DFT results

Crystal  Symmetry  System  Theory  Result  observed
BaHSI  #186  -  DD-r2SCANH  calculated band gap 6.19 eV  -
La3Au3SbAs2H3  R3  -  PET-MAD-S 1.6 (machine-learned potential)  Voigt–Reuss–Hill shear modulus 30.91 GPa; E_VRH 81.52 GPa; Γ-point frequency of the computational cell's topmost phonon branch 1163 1/cm; mixing enthalpy with respect to P3m1 LaAuAsH and P3m1 LaAuSbH 4.255 meV per atom; polycrystalline Poisson's ratio ν (Hill average) 0.319; longitudinal acoustic velocity (polycrystalline average) 3.571 km s⁻¹  -
intermetallic Ir2CoNi  #12  under uniaxial strain of +1.5% in the [100] direction, other dimensions fixed  N12  magnetic moment per atom 0.54 μB per atom  -
CsCl-type CsI  -  1 GPa  PET-OMAD-S (machine-learned potential)  average volume per atom 42.5 Å3/atom  CsI (Pm-3m) at ambient pressure: volume 47.62 Å³/atom (diffraction)
SnCa2Se2S2  #55  -  vdW-DF-cx  mixing enthalpy with respect to Pbam Ca2SnS4 and Pbam Ca2SnSe4 -24.05 meV per atom  -
Nb5Co  P2/m  -  LDA (VWN)  DOS near EF (about ±0.4 eV) 1.032 states/eV per atom  -
yttrium zinc aluminum carbide Y2ZnAlC  #123  -  HSE06  lowest optical phonon frequency at Γ (imaginary shown as negative) -87.19 1/cm  -
CuScAl4O8  R3m  -  r2SCAN+D3(BJ)  lowest optical phonon frequency at Γ (imaginary shown as negative) 89.06 1/cm; average high-frequency dielectric constant 3.774; orientationally averaged refractive index in the long-wavelength limit 1.943  -
calcium nickel germanide CaNiGe  #129  -  HSE06  DOS near EF (about ±0.2 eV) 0.530 states/eV per atom  -
MoN  P63/mmc  -  r2SCAN  ab-plane electron-phonon resistivity at 300 K 13.78 uOhm cm; phonon-limited electrical resistivity ρc at 300 K 57.62 uOhm cm; electron-phonon coupling constant λ 0.742; mean free path le of conduction electrons at 300 K 4.551 nm  -
Al2Ga2As3Sb  #5  -  PET-OMAD-S+D3(BJ) (machine-learned potential)  lowest optical phonon frequency at Γ (imaginary shown as negative) 69.04 1/cm  -
cadmium sulfide CdS  #136  -2.4% [110] uniaxial strain  DD-r2SCANH+SOC  calculated band gap 2.81 eV  unstrained CdS (phase not stated): band gap 2.42 eV (direct, bulk)
gallium aluminum nitride GaAl3N4  #215  20 GPa  DD-RSH-CAM  calculated Eg (direct) 5.582 eV  GaAl3N4 (alloy, P63mc): band gap 5.2 eV (film, doped, 295 K, photoluminescence)
intermetallic RhPd3Zn4  #123  -  HSE06  bulk modulus B0 157 GPa  -
LaInSe2  Amm2  on the lattice of LaInTe2  HSE06  calculated band gap 0.30 eV  -
sodium tantalum selenide Na3TaSe4  #121  -  sX-LDA  calculated Eg (direct) 2.905 eV  -